With r2SCAN+rVV10, we obtain for LaIr3Ge2 (P6/mmm) a shear modulus of 107 GPa and a Young's modulus of 273 GPa. Calculations on IrFe$_3$Sc$_2$ (P6$_3$/mmc, hexagonal) with r²SCAN yield a shear modulus of 74 GPa and a Young's modulus of 186 GPa. In experiments on ZnP2 (P41212), the shear modulus is 39.3 GPa (single crystal, ultrasonic velocities). Calculations on β-ZnP$_2$ with r2SCAN+rVV10 yield a shear modulus of 47 GPa and a Young's modulus of 117 GPa. With r²SCAN, we obtain for Cr$_2$Si$_2$O$_7$ (C2/m, monoclinic) a shear modulus of 89 GPa and a Young's modulus of 233 GPa.